Calculated properties

- rhombohedral CdGa4P4S (R3m, rhombohedral): PET-OMAD-S (machine-learned potential) elastic modulus C44 33.61 GPa, Poisson's ratio (Voigt–Reuss–Hill average) 0.277, longitudinal acoustic velocity (polycrystalline average) 5.394 km s⁻¹, polycrystalline shear wave velocity 2.994 km s⁻¹, θ_D from elastic constants 360.4 K
- HfSiO4 (P4/nbm): r2SCAN+D3(BJ)-ATM (remark: without LO-TO splitting) highest phonon wavenumber at q = 0 (without LO–TO splitting) 926 cm^-1 [measured: HfSiO4 (I41/amd): highest zone-centre phonon = 1018 cm⁻¹ (Raman spectroscopy)]
- cubic NbNi2In (Fm-3m, cubic): AM05 calculated VBM–CBM gap 0.00 eV
- ilmenite-type cadmium metastannate: r²SCAN (remark: without LO-TO splitting) highest phonon wavenumber at q = 0 (without LO–TO splitting) 623 cm^-1
- orthorhombic AgCuZn2 (Pmmn, orthorhombic), with the lattice vectors of PdCuZn2: r²SCAN mean nearest-neighbour distance 2.571 Å, ⟨d⟩ from the Ag site to its 12 NNs 2.667 Å
- orthorhombic Sn2HfSiO8 (Cmmm, orthorhombic): r2SCAN+rVV10 m_h* (harmonic average over directions) 1.817 m_0
- monoclinic CoC2N2S2 (C2/m, monoclinic), at 2 GPa: HSE calculated VBM–CBM gap 2.61 eV [measured: CoC2N2S2 (C2/m) at ambient pressure: band gap = 3.2 eV (powder, diffuse reflectance)]
- LaPd5Al2 (I4/mmm): r²SCAN formation energy from the elements -0.91 eV per atom